Calculations on La2Yb7As6 [R-3, #148] with PBE yield a net magnetic moment of 0.00 μB/atom.
With r²SCAN, we obtain for Bi2NiO2F4 [I4/mmm, #139] a largest atomic moment of 1.66 μB, a magnetisation of 0.00 T and a lead of parallel spins over the best other order of -98 meV per magnetic atom.
Calculations on Sm5NiBi3 [P63/mcm, #193] with PBEsol yield a density of 9.86 g/cm³ and a states at Fermi level of 0.82 per eV per atom.
With r2SCAN+rVV10, we obtain for La3Au3Bi4 [I-43d] a formation energy of -0.95 eV/atom.
Calculations on Cs2GeI2Br4 [I4/mmm, #139] with HSE06 with spin-orbit coupling yield an excess of the least direct gap over the band gap with spin-orbit coupling in HSE06 of 0.00 eV.
Calculations on K2NiMnTe3 [Cm, #8] with r²SCAN yield a formation energy of -0.72 eV/atom.
With PBEsol+DMFT at 600 K with a fixed double counting, paramagnetic, we obtain for ScTi2Se4 [C2/m, #12] (double counting: fixed, kelvin: 600) a paramagnet's gap by DMFT of 0.0 eV, a mass enhancement by DMFT of 1.7, an electronic heat capacity coefficient γ by DMFT, per formula unit of 28.0 mJ/(mol K²), a paramagnet's largest lasting local moment along one axis by DMFT of 0.6 μB and a largest instantaneous local moment along one axis by DMFT of 1.66 μB.
Calculations on barium yttrium ruthenate [Fm-3m, #225] with r²SCAN yield a volume of 14.6 Å³/atom. Measurements on it find a volume of 14.50 Å³/atom (diffraction).